DFT results

formula; symmetry; case; measured; method; remark; result
tetragonal Co2RuTa; P4/mmm; -; -; r2SCAN; without LO-TO splitting; highest optical phonon frequency at Γ 241 cm-1
rhombohedral C2HfSi; R3m; +2% uniaxial strain along [0001], other dimensions held; -; HSE06@PBE; -; computed minimum direct band gap 2.098 eV
diamond-cubic Ge; Fd-3m; -; volume 22.63 Å³/atom (298 K, diffraction); PBEsol; -; mean atomic volume 23 Å³/atom
trigonal GeSi3; P3m1; -1.6% biaxial strain in the (0001) plane; -; Tersoff (force field); -; mean atomic volume 20 Å³/atom
NbMoN2; Pmm2; -; -; PET-OMat-S (machine-learned potential); -; mean atomic volume 11 Å³/atom
trigonal Al2GaN3; P3m1; -; -; PBEsol; doubtful; reciprocal of the direction-averaged inverse hole effective mass 0.566 m_e
tetragonal Cu2HgNi; P4/mmm; -; -; PBEsol; -; "DOS near EF (about ±0.2 eV) 0.313 states/eV per atom; avg. Fermi velocity vF 5.751 10⁵ m/s; Voigt–Reuss–Hill shear modulus 58.27 GPa; aggregate Young's modulus Y (VRH) 155.6 GPa; elastic stiffness coefficient c11 205.3 GPa; elastic stiffness coefficient c12 142.4 GPa"
Li2O; Fm-3m; -; -; PBE; -; me* 0.62 m_e